Formula, Symmetry, System, Functional, Remark, Result, experiment
HfSiC2, #156, "N(C) (next to 1 Si), 1 in every 16 substituted", PBE, -, substitutional energy -2.4 eV, -
CoNiGeSi, #4, "(100)-oriented surface, 9.0 Å thin film", LDA, -, electronic DOS in a window of about ±0.2 eV centered on the Fermi energy 0.614 states/eV per atom, -
copper oxide CuO, #131, "N(O), 1 in every 16 substituted", PBEsol, -, lattice parameter along the a axis 2.895 Å; lattice constant c 5.093 Å; average of the 4 shortest interatomic distances from the doping site 1.889 Å; change in average atomic volume -0.340 %, -
intermetallic MnBi, -, "(10-10) thin film, ≈11 Å thick, Bi → As substitution at the outermost Bi sites", WC, -, electronic DOS in a window of about ±0.2 eV centered on the Fermi energy 0.477 states/eV per atom; spin polarisation in the vicinity of the Fermi level -3.20 %; maximum local spin moment 3.517 μB, -
β-Ti3Au, #223, -, WC, -, electronic DOS in a window of about ±0.4 eV centered on the Fermi energy 1.115 states/eV per atom, -
double perovskite Sr2CoReO6, -, "(100)-oriented surface, 11.2 Å thin film", MACE-MPA-0 (machine-learned potential), not the ground state, γ_surf 0.9 J/m², -
tungsten sulfide WS2, #194, "two-dimensional crystal, number of layers: 2", LDA, -, electron affinity (EA) 4.2 eV, "WS2 (R3m): electron affinity 3.62 eV (film, 1 layer, inverse photoemission with UPS)"
alpha-quartz GeO2, #154, -, mBJ, -, calculated bandgap 5.9 eV, "band gap 6.6 eV (hexagonal, quartz type)"